Q: What does r²SCAN give for BaSr2Ti3O9 [P-3m1] (+0.75% biaxial strain in the (0001) plane) (remark: doubtful: the result may have an error that comes from the set-up or the analysis)?
A: The hole effective mass (harmonic mean over directions) is 1.181 m_e.

Task: estimate the SCAN result for V4FeS8 [F-43m].
Answer: density of states within about 0.4 eV of the Fermi energy 0.599 states/eV per atom, spin polarization near EF 6.86 % and maximum site-projected spin moment 3.432 μB

Q: What does PET-OMat-S (machine-learned potential) give for TaW5N6 [Cm]?
A: The isotropic shear modulus μ (Hill approximation) is 147.6 GPa and the Hill-averaged Young's modulus is 389.2 GPa.

Task: estimate the GFN1-xTB (tight binding) result for wurtzite AlAs [P63mc].
Answer: single-crystal elastic constant C44 22.01 GPa, ν (Hill average) 0.320, Vickers hardness predicted by an empirical model 4.138 GPa, polycrystalline longitudinal sound velocity 5.155 km s⁻¹, polycrystalline shear wave velocity 2.650 km s⁻¹ and Debye temperature from elastic constants 316.9 K
Experiment gives AlAs (F-43m) a longitudinal speed of sound of 5.7 km/s (approximate, derived from GaAs/AlAs superlattice line frequencies with elastic model, along growth axis, Raman folded acoustic phonons). Experiment gives AlAs (cubic, F-43m) a Debye temperature of 417 K (300 K). Experiment gives AlAs (zincblende, F-43m) a Poisson's ratio of 0.3 and a Knoop hardness of 505 kgf/mm², or 4.95 GPa (300 K).

Task: estimate the PBE result for ordered Ba0.5Sr0.5TiO3 [Fm-3m].
Answer: a-axis lattice constant 7.978 Å, ρ_calc 5.449 g/cc and mean nearest-neighbour distance 2.160 Å

Task: estimate the PBEsol result for RhCu2Al3 [Fmm2].
Answer: cell volume per atom 13.8 Å³ per atom

Task: estimate the PBEsol result for ordered CoNiSn0.5Ge0.5 [P3m1].
Answer: ρ_calc 9.621 g/cc, mean nearest-neighbour distance 2.409 Å, a-axis lattice constant 4.062 Å, unit-cell parameter c 5.153 Å and avg. NN distance at the Sn site (11 neighbors) 2.601 Å

Q: What does LDA give for face-centered cubic Pm?
A: The B0 is 40 GPa.
As measured, Pm (P63/mmc) has a bulk modulus of 38 GPa (298 K).

Task: estimate the r²SCAN result for CaAgCoF6 [P-31c].
Answer: total magnetic moment per atom 0.45 μB per atom

Q: What does LDA give for VBr2 [P-3m1] (remark: not the ground state; doubtful)?
A: The hole effective mass (harmonic mean over directions) is 2.102 m_e.

Task: estimate the rev-vdW-DF2 result for PtPdSe4 [P21/c] (+1% uniaxial strain along [001]).
Answer: a-axis lattice constant 7.753 Å, b-axis lattice constant 5.782 Å, unit-cell parameter c 5.977 Å, ρ_calc 7.655 g/cc, mean nearest-neighbour distance 2.455 Å and shortest bond length from Pt to its first coordination sphere 2.468 Å

Task: estimate the WC result for ordered Hg0.5Zn0.5S [P63mc] (remark: without LO-TO splitting).
Answer: maximum zone-center phonon frequency (no LO-TO splitting) 340 1/cm

Task: estimate the PET-OMat-S (machine-learned potential) result for CsSrAl7Ge [P4mm] (remark: without LO-TO splitting).
Answer: maximum zone-center phonon frequency (no LO-TO splitting) 317 1/cm

Q: What does r²SCAN give for HfWO4 [P21] (+2.4% uniaxial strain along [100])?
A: The cell volume per atom is 11.0 Å³ per atom.

Q: What does PET-OMat-S (machine-learned potential) give for WMo3N4 [P-3m1]?
A: The B0 is 357 GPa.

Task: estimate the optB88-vdW result for ordered Ta0.5Nb0.5N [P-6m2] (-2% uniaxial strain along [0001]) (remark: doubtful).
Answer: density of states within about 0.2 eV of the Fermi energy 0.080 states/eV per atom

Q: What does LDA give for MoTiN2 [P-6m2] (on the lattice of ZrTiN2)?
A: The density of states within about 0.2 eV of the Fermi energy is 0.690 states/eV per atom and the avg. Fermi velocity vF is 3.100 10⁵ m/s.

Task: estimate the PBEsol0 result for MgSnN2 [R3m] (on the lattice of MgGeN2).
Answer: computed VBM–CBM gap 1.97 eV
As measured, unstrained MgSnN2 (alloy, Fm-3m) has a band gap of 2.3 eV.

Q: What does PBEsol give for CoNiGe2 [Pmn21]?
A: The enthalpy of formation is -0.35 eV atom⁻¹.

Q: What does PBE give for CuZnO2 [P-6m2]?
A: The density of states within about 0.2 eV of the Fermi energy is 0.530 states/eV per atom, the avg. Fermi velocity vF is 2.829 10⁵ m/s, the spin polarization near EF is 7.37 % and the maximum site-projected spin moment is 0.088 μB.

Task: estimate the vdW-DF-C09 result for ordered SnS0.5Se0.5 [Pmn21] (-0.5% uniaxial strain along [001]).
Answer: computed VBM–CBM gap 0.69 eV

Q: What does PBE give for Ti2NbMoN4 [P3m1] (-0.5% uniaxial strain along [1-100])?
A: The mean strain normal to the load axis is 0.132 %.

Q: What does PBE give for B3 MgS?
A: The cell volume per atom is 23.7 Å³ per atom.
When MgS (Fm-3m) is measured, the volume is 17.61 Å³/atom (diffraction).

Task: estimate the PBE result for Au4Zn [R-3m] (-1.2% biaxial strain in the (0001) plane).
Answer: a-axis lattice constant 2.894 Å, unit-cell parameter c 35.52 Å, ρ_calc 16.50 g/cc, mean nearest-neighbour distance 2.803 Å, shortest bond length from Zn to its first coordination sphere 2.742 Å and maximum first-shell Zn–neighbour separation r_max 2.894 Å

Q: What does rSCAN give for cubic SrTiO3 [Pm-3m]?
A: The electron band mass is 0.60 m_e.
Experimentally, SrTiO3 (Pm-3m) has an electron mass of 1.8 mₑ (roughly, a density-of-states mass, at light doping, below 9 K, from the electronic specific heat, on Nb-doped single crystals).

Task: estimate the PBE result for ordered Sn0.8Ge0.2S0.2Te0.8 [R3m] (+2% biaxial strain in the (11-20) plane).
Answer: lattice strain Δd/d0 of the (11-20) planes -1.161 %

Q: What does LDA give for a freestanding sheet of MoS2 (+3.6% biaxial strain in its plane)?
A: The ionization potential is 5.77 eV.

Task: estimate the PBEsol result for elpasolite Rb2KScF6 [Fm-3m].
Answer: cell volume per atom 18.3 Å³ per atom
Experimentally, it has a volume of 18.34 Å³/atom (300 K, diffraction).

Q: What does PBE0 give for fluorite-type MgF2 [Fm-3m] (at 4 GPa)?
A: The computed VBM–CBM gap is 9.70 eV.
In experiments on MgF2 (P42/mnm) at ambient pressure, the optical gap is 11.8 eV (single crystal, approximate one-photon absorption edge).

Task: estimate the PBE result for lithium niobate-type TiFeO3 (remark: not the ground state).
Answer: maximum site-projected spin moment 3.627 μB
In the lab, TiFeO3 (ilmenite, R-3) shows an ordered moment of 4 μB (for Fe).

Task: estimate the PBEsol result for Mg2Zn3CdO6 [Cm] (+1.5% uniaxial strain along [010]).
Answer: strain energy 0.928 meV/atom and stress along the uniaxial loading direction (positive for tension) 1.579 GPa

Q: What does PBE+rVV10L give for a freestanding sheet of CdGeI6?
A: The electron affinity is 5.61 eV.